First-principles data

In the lab, Pb (Fm-3m) shows a plasma energy of 7.36 eV (from a Drude fit to permittivity). We ran PBEsol on face-centered cubic lead and found that its Drude plasma energy (mean over directions) is 9.376 eV and its resistivity times mean free path, ρλ (mean over directions) is 8.206 10⁻¹⁶ Ω m². Experiment gives Pd (Fm-3m) a plasma energy of 6.5 eV (crystalline, Drude fit) and a plasma energy of 5.5 eV. When hcp Pd in P63/mmc is calculated with PBEsol, the Drude plasma energy (mean over directions) is 6.634 eV, the Drude plasma energy (in the basal plane) is 6.608 eV, the Drude plasma energy (along c) is 6.685 eV, the resistivity times mean free path, ρλ (mean over directions) is 4.087 10⁻¹⁶ Ω m², the resistivity times mean free path, ρλ (in the basal plane) is 3.897 10⁻¹⁶ Ω m² and the resistivity times mean free path, ρλ (along c) is 4.530 10⁻¹⁶ Ω m². Measurements on Ir (Fm-3m) find a product of resistivity and mean free path of 3.8 10⁻¹⁶ Ω m² (film, 295 K, by Fuchs' model, Fuchs-Sondheimer fit of resistivity against thickness). When fcc Ir in Fm-3m is calculated with RPBE, the Drude plasma energy (mean over directions) is 10.30 eV and the resistivity times mean free path, ρλ (mean over directions) is 3.756 10⁻¹⁶ Ω m². Measurements on Au (Fm-3m) find a plasma energy of 8.7 eV. When fcc gold is calculated with LDA, the Drude plasma energy (mean over directions) is 8.931 eV and the resistivity times mean free path, ρλ (mean over directions) is 8.340 10⁻¹⁶ Ω m².